HSE gives monoclinic Sc₂V₃O₆ (scandium vanadium oxide) in C2/m, no. 12 a largest atomic moment of 2.11 μB, a magnetisation of 0.00 T and a lead of parallel spins over the best other order of -244 meV per magnetic atom.
r²SCAN predicts that cubic intermetallic FeCo₂Ni in F4̄3m, no. 216 has a largest atomic moment of 2.99 μB, a magnetisation of 1.93 T, a size of the spin polarisation at Fermi level of 81 % and a lead of parallel spins over the best other order of 138 meV per magnetic atom.
r2SCAN+U+rVV10 predicts that orthorhombic CuGeO₃ has a largest atomic moment of 0.73 μB, a magnetisation of 0.00 T and a lead of parallel spins over the best other order of -13.9 meV per magnetic atom.
r2SCAN+rVV10 predicts that GdTeBr in Pnma has a largest atomic moment of 7.02 μB, a magnetisation of 0.00 T and a lead of parallel spins over the best other order of -1 meV per magnetic atom.
Experimentally, Pr2CuO4 (I4/mmm) has an ordered moment of 0.4 μB (for Cu, neutron diffraction). r2SCAN+U+rVV10 predicts that T′-Pr2CuO4 in I4/mmm (remark: 4f moments left out) has a largest atomic moment of 0.56 μB, a magnetisation of 0.00 T and a lead of parallel spins over the best other order of -157 meV per magnetic atom.
r²SCAN gives monoclinic Mn₂Li₃SiTe₆ in C2, no. 5 a largest atomic moment of 4.28 μB, a magnetisation of 0.29 T, a size of the spin polarisation at Fermi level of 100 % and a lead of parallel spins over the best other order of 34.3 meV per magnetic atom.
r2SCAN+rVV10 gives Gd2Os in I4/mmm a largest atomic moment of 7.11 μB, a magnetisation of 0.00 T, a size of the spin polarisation at Fermi level of 0.00 % and a lead of parallel spins over the best other order of -17 meV per magnetic atom.
r²SCAN gives Sc5Ni3 in P4/ncc (remark: the magnetic order is undecided) a largest atomic moment of 0.11 μB, a magnetisation of 0.03 T, a size of the spin polarisation at Fermi level of 2 % and a lead of parallel spins over the best other order of 3 meV per magnetic atom.
r2SCAN+U+rVV10 predicts that Cu3TiO4 in P2/m has a largest atomic moment of 0.63 μB, a magnetisation of 0.00 T and a lead of parallel spins over the best other order of -3 meV per magnetic atom.
r²SCAN gives monoclinic Y₅Mo₂O₁₂ (yttrium molybdenum oxide) in C2/m, no. 12 (remark: the magnetic order is undecided) a largest atomic moment of 0.20 μB, a magnetisation of 0.05 T and a lead of parallel spins over the best other order of 0.0 meV per magnetic atom.
r²SCAN predicts that orthorhombic Ca₂CoFeO₅ (calcium cobalt iron oxide) in Ima2, no. 46 has a largest atomic moment of 3.70 μB, a magnetisation of 0.00 T and a lead of parallel spins over the best other order of -194 meV per magnetic atom.
r²SCAN gives monoclinic Mg₅Co₂Ti₇N₁₄ (magnesium cobalt titanium nitride) in C2/m, no. 12 a largest atomic moment of 2.45 μB, a magnetisation of 0.00 T and a lead of parallel spins over the best other order of -61 meV per magnetic atom.
r²SCAN gives Pr5Sn2Te2 in I4/mmm (remark: 4f moments left out; the magnetic order is undecided) a largest atomic moment of 0.25 μB, a magnetisation of 0.03 T, a size of the spin polarisation at Fermi level of 1 % and a lead of parallel spins over the best other order of -1 meV per magnetic atom.
As measured, Fe3Ge (P63/mmc) has an ordered moment of 2 μB (hexagonal kagome, Mn3Sn type, for Fe) and a saturation moment per atom of 1.43 μB (Ni3Sn type). r²SCAN gives D019 Fe₃Ge in P6₃/mmc, no. 194 a largest atomic moment of 2.67 μB, a magnetisation of 1.81 T, a size of the spin polarisation at Fermi level of 25 % and a lead of parallel spins over the best other order of 66 meV per magnetic atom.
r²SCAN gives cubic Ho₈Ir₇Si (holmium iridium silicide) in Pm3̄m, no. 221 (remark: 4f moments left out; the magnetic order is undecided) a largest atomic moment of 0.19 μB, a magnetisation of 0.00 T, a size of the spin polarisation at Fermi level of 0.00 % and a lead of parallel spins over the best other order of -1 meV per magnetic atom.
In experiments on FeO (Fm-3m), the ordered moment is 4.03 μB (for Fe, for the composition Fe₀.₉₉O, at 8 K, by neutron diffraction, on a powder). r²SCAN gives FeO in C2/m a largest atomic moment of 3.30 μB and a magnetisation of 0.00 T.